Formula & Space group & Case & expt. & Method & Remark & Result \\
\hline
Sb3Al2N3P2 & #8 & - & - & PET-OMat-S (machine-learned potential) & without LO-TO splitting & top optical phonon 747 cm-1 \\
Bi2MoO6 & #121 & - & Bi2MoO6 (Pca21): volume 13.62 Å³/atom (diffraction) & rMS-RPBEl & - & volume 16.1 Å³/atom \\
Co3RuAg6Cu6 & #6 & uniaxially strained by -0.5% along [100] & - & HSE06 & - & density of states within about 0.4 eV of the Fermi level 0.289 states/eV per atom; spin polarisation near the Fermi level -18.82 %; largest spin moment on one atom 2.296 μB \\
ScMo2B6 & #191 & - & - & HSE06 & - & lowest optical phonon at the zone centre (negative if imaginary) -108.0 cm⁻¹ \\
SnSeTe & - & sheet, +1% biaxial strain in its plane & - & LDA & - & energy relative to the unstrained cell 0.552 meV/atom; mean in-plane stress, positive in tension 0.665 N/m \\
MoTaNb2W4 & C2/m & - & - & AM05 & - & density of states within about 0.2 eV of the Fermi level 0.486 states/eV per atom \\
MgSnCl6 & #149 & - & - & PET-MAD-S 1.6 (machine-learned potential) & - & lowest optical phonon at the zone centre (negative if imaginary) 99.14 cm⁻¹ \\
C31H19N3 & Cc & at 1.5 GPa & C31H19N3 (Cc) at ambient pressure: volume 10.31 Å³/atom (102 K, diffraction) & PET-OMat-S+D3(BJ) (machine-learned potential) & - & volume 9.0 Å³/atom \\